Calculations on Al4HfGeSi2O14 in Cm with MACE-MPA-0 (machine-learned potential) (remark: without LO-TO splitting) yield a top optical phonon of 1090 cm-1. With PBEsol, we obtain for YScInN3 in P3m1 (remark: without LO-TO splitting) a top optical phonon of 587 cm-1. With HSE06, we obtain for SmSbTe in P4/nmm (+2.25% shear strain between [110] and [001]) (remark: doubtful: the run may have ended in a false, metastable or unconverged electronic or spin state) a largest spin moment on one atom of 5.036 μB. With PET-MAD-S 1.6 (machine-learned potential), we obtain for InGaAl4N6 in Cm a lowest optical phonon at the zone centre (negative if imaginary) of 120.3 cm⁻¹. With PBE, we obtain for NaLi7O4 in P-43m (+4.5% shear strain between [110] and [001]) a mean distance to the nearest neighbour of 2.010 Å, a shortest distance from Na to its first shell of neighbours of 2.162 Å and a longest distance from Na to its first shell of neighbours of 2.399 Å. Calculations on Sc3AlO6 in R32 with SevenNet-l3i5 (machine-learned potential) yield a bulk modulus of 181 GPa. With PBE, we obtain for ZrCoP in P-62m an energy of formation of -1.1 eV/atom. With WC, we obtain for VPt3 in Pm-3m (-1.5% biaxial strain in the (111) plane, other dimensions held) a density of states within about 0.2 eV of the Fermi level of 1.080 states/eV per atom, a spin polarisation near the Fermi level of 72.35 % and a largest spin moment on one atom of 1.394 μB. When unstrained VPt3 (phase not stated) is measured, the ordered moment is 1 μB (for V, 1.7 K, atomically ordered). With HSE06@PBE, we obtain for monoclinic HfO2 in P21/c (-0.75% biaxial strain in the (001) plane) a calculated smallest direct gap of 5.986 eV. Experiment gives unstrained HfO2 (monoclinic, P21/c) a smallest direct gap of 5.61 eV (powder, 300 K, diffuse reflectance). With PBEsol, we obtain for a nanosheet of BiGe2SbS5 (remark: doubtful) an electron affinity of 5.0 eV. Calculations on rutile TiO2 in P42/mnm with PBE (remark: doubtful) yield a mean electron mass of 0.84 m_e. Experiment gives TiO2 (anatase, I41/amd) an electron mass of 1 m_e (approximate). Calculations on MoP in Fm-3m with PBEsol yield a calculated band gap of 0.0 eV. Experimentally, MoP (P-6m2) has a band gap of 0 eV (a metal, no gap).